Computed values

DFT-HSE06 gives GeSi5N8 in F-43m (+1.6% uniaxial strain along [111], other dimensions held) a theoretical E$_g$ (direct) of 4.755 eV, a strain energy per atom of 5.064 meV atom⁻¹ and a stress along the uniaxial loading direction (positive for tension) of 11.88 GPa.
DD-PBE0 gives hexagonal LuHBrI in P6$_3$mc a theoretical E$_g$ (direct) of 4.809 eV.
TPSSh predicts that AlGa2P2Sb in Cm (+1% biaxial strain in the (100) plane) has a theoretical E$_g$ (direct) of 1.506 eV.
r²SCAN+SOC predicts that trigonal In$_5$AlAs$_6$ in P3m1 (-2.25% [1$\bar{1}$00] uniaxial strain, lateral dimensions fixed) has a theoretical E$_g$ (direct) of 0.337 eV.
DFT-HSE06 predicts that monoclinic InGaSTe$_2$ in Cc has a theoretical E$_g$ (direct) of 2.148 eV.
DD-r²SCANH predicts that monoclinic PbZn$_3$Se$_2$Te$_2$ in Pm has a theoretical E$_g$ (direct) of 2.465 eV.
r²SCAN-L gives orthorhombic MgCdZn$_2$O$_4$ in Pmm2 a theoretical E$_g$ (direct) of 0.903 eV.
DFT-PBEsol predicts that Cs2POF5 in I4mm has a theoretical E$_g$ (direct) of 4.718 eV.
DD-r²SCANH predicts that orthorhombic BaMg$_2$O$_3$ in Immm has a theoretical E$_g$ (direct) of 6.123 eV.
DFT-r2SCAN predicts that trigonal Ba$_3$O$_2$S in P$\bar{3}$m1 has a theoretical E$_g$ (direct) of 2.426 eV.
LAK gives 3R-silver aluminium oxide ((0001) in-plane biaxial strain of +1%) a theoretical E$_g$ (direct) of 3.476 eV.
HSE06+D3(BJ) predicts that rhombohedral gallium monosulfide in R$\bar{3}$m (under uniaxial strain of -2% in the [11$\bar{2}$0] direction) has a theoretical E$_g$ (direct) of 2.815 eV. Experiment gives GaS (3-layer polytype, R-3m) a band gap of 2.55 eV (film, room-temperature photoluminescence).
DFT-HSE06 gives monoclinic Rb$_2$HOBr in P2$_1$/m (under uniaxial strain of +1% in the [001] direction) a theoretical E$_g$ (direct) of 4.981 eV.
HISS gives trigonal LuSnSbO$_6$ in P312 a theoretical E$_g$ (direct) of 5.852 eV.
DFT-r2SCAN gives rhombohedral Ba$_3$Lu$_4$O$_9$ in R3 ((10$\bar{1}$0) in-plane biaxial strain of +2.4%) a theoretical E$_g$ (direct) of 3.838 eV. Experiment gives unstrained Ba3Lu4O9 (R3) a band gap of 5.64 eV (powder, diffuse reflectance).
DFT-HSE06 predicts that Ge3Si in P-4m2 (+1.5% uniaxial strain along [001]) has a theoretical E$_g$ (direct) of 1.316 eV.
DFT-PBEsol gives BeZnTe2 in P-4m2 (+1.5% uniaxial strain along [001], other dimensions held) a theoretical E$_g$ (direct) of 1.974 eV.
DFT-HSE06 predicts that cubic HgZn$_3$Te$_4$ in P$\bar{4}$3m has a theoretical E$_g$ (direct) of 1.492 eV.
GLLB-SC predicts that trigonal caesium hexafluorohafnate in P$\bar{3}$m1 has a theoretical E$_g$ (direct) of 12.30 eV.
DFT-HSE06 gives rock salt aluminium nitride (at a pressure of 20 GPa) a theoretical E$_g$ (direct) of 8.350 eV. In experiments on AlN (F-43m), the smallest direct gap is 5.93 eV (film, spectroscopic ellipsometry).
GW (G0W0 from PBE) gives BeCdO2 in Pmn21 a theoretical E$_g$ (direct) of 2.571 eV.
evGW0@r²SCAN gives rhombohedral cadmium carbodiimide in R$\bar{3}$m ((0001) in-plane biaxial strain of -1%) a theoretical E$_g$ (direct) of 4.152 eV.
HISS+SOC gives Cd4Zn2Se5Te in P3m1 a theoretical E$_g$ (direct) of 0.778 eV and a hole conductivity effective mass (directional harmonic mean) of 0.314 m_0.
MGGAC gives rhombohedral Ca$_2$CuO$_2$Br in R$\bar{3}$m a theoretical E$_g$ (direct) of 3.092 eV.
GAM predicts that monoclinic TiSe$_2$I$_2$ in C2/m has a theoretical E$_g$ (direct) of 0.672 eV.
B3PW91 gives tetragonal Ga$_2$AlPAs$_2$ in I$\bar{4}$m2 (at a pressure of 1 GPa) a theoretical E$_g$ (direct) of 2.561 eV.
DD-r²SCANH predicts that Mg3ZnO4 in C2/m has a theoretical E$_g$ (direct) of 7.314 eV.
LDA (VWN) predicts that trigonal HfSnS$_4$ in P$\bar{3}$m1 ((0001) biaxial strain, ε$_∥$ = +1.5%, ε$_⊥$ = 0) has a theoretical E$_g$ (direct) of 1.592 eV.
DFT-r2SCAN predicts that tetragonal Ag$_2$GaInS$_4$ in I$\bar{4}$ has a theoretical E$_g$ (direct) of 1.151 eV.
GW (G0W0 from r²SCAN) gives orthorhombic SiGe in Imm2 ((001) in-plane biaxial strain of -1.6%) a theoretical E$_g$ (direct) of 1.086 eV.
evGW0@PBEsol gives BeCuAgGeS4 in I-4 a theoretical E$_g$ (direct) of 1.609 eV.
DFT-HSE06 predicts that cubic CsLi$_2$Sb in Fm$\bar{3}$m has a theoretical E$_g$ (direct) of 1.704 eV and a hole conductivity effective mass (directional harmonic mean) of 0.233 m_0.